| formula | space group | case | measured | theory | remark | result |
|---|---|---|---|---|---|---|
| Gd2O3 | #115 | - | - | PBEsol | - | max. atomic spin moment m_s 6.754 μ_B |
| MnLaBaO4 | #39 | - | - | r2SCAN | - | max. atomic spin moment m_s 3.790 μ_B |
| CoLa2SiO6 | #123 | at the lattice parameters of La2CoTiO6 | - | vdW-DF | doubtful | max. atomic spin moment m_s 1.543 μ_B |
| Li2CrMn2O7 | P-1 | - | - | r2SCAN | - | max. atomic spin moment m_s 2.940 μ_B |
| CrSBr | #59 | - | ordered moment 3.09 μB (orthorhombic FeOCl-type, for Cr, 1.8 K, neutron powder diffraction) | rSCAN | - | max. atomic spin moment m_s 2.876 μ_B |
| VCdO3 | #63 | - | - | r2SCAN+rVV10 | - | max. atomic spin moment m_s 1.015 μ_B |
| MnK2Si3O9 | #146 | - | - | PBE+U | - | max. atomic spin moment m_s 3.140 μ_B |
| PbV3O4F6 | Fm-3m | - | - | PBE+U | - | max. atomic spin moment m_s 1.120 μ_B |
| TiCl2 | P-3m1 | - | - | PBE+D3(BJ) | doubtful | max. atomic spin moment m_s 0.133 μ_B |
| Na2Ni2O3 | P21/c | - | - | r2SCAN | - | max. atomic spin moment m_s 1.550 μ_B |
| CoCl2 | - | atomically thin sheet, uniaxially strained in-plane by +2%, normal to a shortest lattice vector, remaining dimensions unchanged | - | PBE+U | - | max. atomic spin moment m_s 2.683 μ_B; ΔE vs. the undeformed cell 1.413 meV per atom; uniaxial stress (tension positive) 0.775 N/m |
| CuCdBr4 | - | atomically thin sheet | - | HSE06 | - | max. atomic spin moment m_s 0.605 μ_B |